First-principles data

DFT (r2SCAN) predicts that the (010) surface of MgZrZn3 (Cmcm) (ending in Mg over Zn) has a vacuum work function of 3.73 eV.
DFT (r2SCAN) gives a substitutionally disordered alloy of Ni3Si0.25Ga0.75 (Pm-3m) a mean absolute spin magnetic moment within Ni atomic spheres of 0.33 μ_B.
DFT (r2SCAN) gives the Ga(i)–In(Ga) center in wurtzite GaN (remark: the host may rearrange around In_Ga–Ga_i(-1)) a (+/−) charge transition level above the VBM of 2.52 eV.
r2SCAN with HSE06 band edges gives the Zn(Ti) defect in rutile (TiO2) (in the growth that favours it most) a defect formation energy E^f for a mid-gap Fermi level of 0.95 eV.
DFT (r2SCAN) predicts that a (110)-oriented surface of B2 ScAu (ScAu-terminated, with ScAu beneath) has a surface energy σ of 1.22 J m⁻².
DFT (r2SCAN) gives a dilute Sb impurity in tetragonal Zr3Ge (P4_2/n) (remark: it replaces Ge; with a chemical potential of -2.42 eV for the replaced atom) a heat of solution with respect to the pure elemental solute of -2.23 eV.
DFT (r2SCAN) predicts that a (110)-oriented surface of orthorhombic CuCrHfS4 (Imma) (terminated by a half-occupied layer of Cu, with S beneath) has a local magnetic moment of the topmost Cr atoms of 2.69 μ_B.
DFT (r2SCAN) gives a (111)-oriented surface of L21 YAg2In (terminated by a half-occupied layer of In, with Ag beneath) a vacuum work function of 4.41 eV.
DFT (r2SCAN) predicts that Cr migration by the interstitial mechanism in Al2O3 (C2/m) (θ-phase, charge +3, unpaired electrons: 3) (remark: r2SCAN's barrier changed by +0.47 eV from the smaller supercell to the larger, so it may not be converged in the cell's size; In r2SCAN a form with the displaced host atom further from the guest, or the host further rearranged, lies up to 0.2 eV below the lowest compact form) has an E_mig along [0 1 0] of 1.59 eV and an Em (3D, upper bound) of 2.16 eV.
hybrid DFT (HSE06) predicts that a (110)-oriented surface of zircon-type LuAsO4 (terminated by 2 O, with LuAs beneath, from the bulk band edges) has an ionization energy of 9.42 eV.
DFT (r2SCAN) predicts that NpAsSe (P21/m) has a total magnetic moment per atom of 0.00 μB per atom.
r2SCAN+rVV10 with HSE06 band edges gives the As(i) defect in rhombohedral K3Ag3As2 (R-3m) a (0/−) charge transition level above the VBM of 1.17 eV and a (0/−) charge transition level below the CBM of 0.47 eV.
r2SCAN with HSE06 band edges gives the O(i) defect in monoclinic AgAlGe2O6 (C2/c) (in equilibrium with the phases into which the crystal would decompose) (remark: further charges may be stable) a defect formation energy E^f for a mid-gap Fermi level of 1.48 eV.
hybrid DFT (HSE06) predicts that a (0001)-oriented surface of rhombohedral Ba3Bi2Te2S4 (R-3m) (Te-terminated, with Bi beneath, from the bulk band edges) has an ionization energy of 5.69 eV.
Measurements on BaHgSe2 (Pmc21) find a band gap of 1.56 eV (optical diffuse reflectance spectroscopy). r2SCAN+rVV10 predicts that BaHgSe2 (Pmc21) has a theoretical lowest direct energy gap with spin–orbit effects of 1.13 eV.
r2SCAN+rVV10 predicts that the neutral V(Pt) defect in 1T-PtTe2 (Pt-rich) has an E_f of 2.05 eV.